{"formula": "In3ScB2N6", "sg": "No. 8", "xc": "DFT-PBEsol", "hole mass (harmonic mean over directions) [m_e]": 0.318}
{"formula": "NiRbPO4", "sg": "No. 33", "xc": "DFT-r2SCAN", "largest spin moment on one atom [μB]": 1.710}
{"formula": "Mo", "sg": "Im-3m", "xc": "DFT-r2SCAN", "density of states within about 0.2 eV of the Fermi level [states/eV per atom]": 0.564, "mean Fermi velocity [10⁵ m/s]": 8.338, "shear modulus (Hill average) [GPa]": 126.8, "Young's modulus (Hill average) [GPa]": 329.4, "elastic constant C11 [GPa]": 493.4, "elastic constant C12 [GPa]": 162.6, "lab value": "shear modulus 122 GPa (bcc), Young's modulus 320 GPa (bcc), C11 465 GPa (bcc, single crystal), C12 158 GPa (single crystal, 300 K)"}
{"formula": "ordered Mg0.5Zn0.5O", "sg": "No. 99", "case": "uniaxially strained by +0.75% along [001]", "xc": "HSE06@PBE", "calculated band gap [eV]": 3.73, "lab value": "Mg0.5Zn0.5O (alloy): band gap 4.5 eV (film)"}
{"formula": "Sr2Li2CTe", "sg": "No. 31", "case": "uniaxially strained by +1.6% along [100]", "xc": "DFT-PBEsol", "mean electron mass [m_e]": 0.21}
{"formula": "boron nitride", "sg": "No. 194", "xc": "GFN1-xTB (tight binding)", "remark": "without LO-TO splitting", "top optical phonon [cm-1]": 1255, "lab value": "highest zone-centre phonon 1367 cm⁻¹ (hexagonal, AA' stacking, infrared spectroscopy)"}
{"formula": "ordered SnSe0.5Te0.5", "sg": "No. 166", "xc": "DFT (LDA)", "volume [Å³/atom]": 28.4}
{"formula": "ordered Ge0.125Si0.875", "sg": "No. 25", "case": "shear strain of +4.5% between the [100] and [010] directions", "xc": "DFT-r2SCAN", "lowest optical phonon at the zone centre (negative if imaginary) [cm⁻¹]": 116.0}
{"formula": "Ga2ScTaBe2", "sg": "No. 164", "case": "at a pressure of 4 GPa", "xc": "DFT-PBEsol", "density of states within about 0.2 eV of the Fermi level [states/eV per atom]": 0.377}
{"formula": "gamma-indium monoselenide", "sg": "No. 160", "xc": "optB88-vdW", "shear modulus (Hill average) [GPa]": 13.81, "Young's modulus (Hill average) [GPa]": 35.24, "elastic constant C11 [GPa]": 60.61, "elastic constant C12 [GPa]": 19.20, "elastic constant C13 [GPa]": 13.77, "elastic constant C33 [GPa]": 33.12, "lab value": "C33 36 GPa"}
{"formula": "Ga3Al3As5Sb", "sg": "P3m1", "case": "-2% biaxial strain in the (0001) plane", "xc": "PET-OMat-S (machine-learned potential)", "volume [Å³/atom]": 23.9}
{"formula": "GaInAg2S4", "sg": "No. 82", "xc": "PBE+D3(BJ)", "volume [Å³/atom]": 22.9}
{"formula": "GaInZn3O6", "sg": "No. 160", "xc": "DFT-PBEsol", "hole mass (harmonic mean over directions) [m_e]": 0.929}
{"formula": "ordered Ga0.6Al0.4P", "sg": "No. 160", "xc": "DFT-PBE", "lowest optical phonon at the zone centre (negative if imaginary) [cm⁻¹]": 57.05}
{"formula": "niobium carbide", "sg": "No. 187", "xc": "PBE+rVV10L", "energy of formation [eV/atom]": -0.21, "lab value": "NbC (Fm-3m): formation enthalpy -138.9 kJ/mol (298 K)"}
{"formula": "Ga2Sc2YN5", "sg": "No. 44", "case": "uniaxially strained by +1.6% along [001]", "xc": "DFT-r2SCAN", "volume [Å³/atom]": 11.5}
{"formula": "NbSiC2", "sg": "P3m1", "xc": "DFT-PBE", "volume [Å³/atom]": 12.4}
{"formula": "Zn4CdMgO6", "sg": "No. 10", "case": "under biaxial strain of -1.6% in the (001) plane", "xc": "DFT-r2SCAN", "mean electron mass [m_e]": 0.22}
{"formula": "VNbO5", "sg": "No. 8", "case": "under biaxial strain of +1.5% in the (001) plane", "xc": "DFT-PBEsol", "hole mass (harmonic mean over directions) [m_e]": 2.160, "energy relative to the unstrained cell [meV/atom]": 5.989, "mean in-plane stress, positive in tension [GPa]": 4.872}
{"formula": "α-titanium nitride bromide", "case": "under biaxial strain of +0.75% in the (001) plane", "xc": "LDA+U", "remark": "doubtful", "hole mass (harmonic mean over directions) [m_e]": 0.358}
{"formula": "Rb3NbS4", "sg": "I-42m", "xc": "DFT-PBE", "volume [Å³/atom]": 41.3}
{"formula": "Cd2PCl", "case": "sheet, +2.4% uniaxial strain in its plane, at right angles to a shortest lattice vector, other dimensions held", "xc": "DFT-PBE", "remark": "doubtful", "electron affinity [eV]": 4.59}
{"formula": "SnCs2Br3I3", "sg": "No. 42", "xc": "DFT-PBE", "calculated band gap [eV]": 0.58, "lab value": "SnCs2Br3I3 (cubic, Fm-3m): band gap 1.43 eV"}
{"formula": "ordered NiGe0.5Si0.5", "sg": "No. 31", "xc": "DFT-PBEsol", "density [g/cm³]": 7.243, "mean distance to the nearest neighbour [Å]": 2.296, "lattice constant a [Å]": 3.378, "lattice constant b [Å]": 5.252, "lattice constant c [Å]": 5.636, "mean distance from the Ni site to its 10 nearest neighbours [Å]": 2.508}
{"formula": "digallium pentatelluride", "sg": "No. 87", "xc": "DFT-r2SCAN", "calculated band gap [eV]": 1.32, "lab value": "Ga2Te5 (I4/m): smallest direct gap 1.36 eV (film, optical absorption corrected for scattering)"}
{"formula": "Nb4P2O", "sg": "No. 187", "case": "in the V4P2O lattice", "xc": "DFT-PBE", "density of states within about 0.2 eV of the Fermi level [states/eV per atom]": 0.652}
{"formula": "Sb2AsPO10", "sg": "C2", "case": "-1.5% uniaxial strain along [001]", "xc": "HSE06@PBE", "calculated band gap [eV]": 3.97}
{"formula": "alpha-quartz SiO2", "sg": "P3221", "xc": "HSE06@PBE", "calculated smallest direct gap [eV]": 8.092, "lab value": "SiO2 (P42/mnm): optical gap 8.75 eV (single crystal, 290 K, optical absorption threshold)"}
{"formula": "AlGaIn4N6", "sg": "No. 8", "case": "uniaxially strained by -1.2% along [100]", "xc": "DFT-r2SCAN", "hole mass (harmonic mean over directions) [m_e]": 0.317, "energy relative to the unstrained cell [meV/atom]": 1.328, "uniaxial stress, positive in tension [GPa]": -2.415}
{"formula": "full-Heusler Ru2MnSi", "xc": "SCAN", "remark": "not the ground state", "net moment [μB/atom]": 0.76}
{"formula": "GePbC", "sg": "No. 156", "xc": "MACE-MPA-0 (machine-learned potential)", "elastic constant C44 [GPa]": 2.82}
{"formula": "iron diboride", "sg": "No. 191", "xc": "DFT (LDA)", "density of states within about 0.4 eV of the Fermi level [states/eV per atom]": 0.697, "spin polarisation near the Fermi level [%]": -28.46, "largest spin moment on one atom [μB]": 0.509}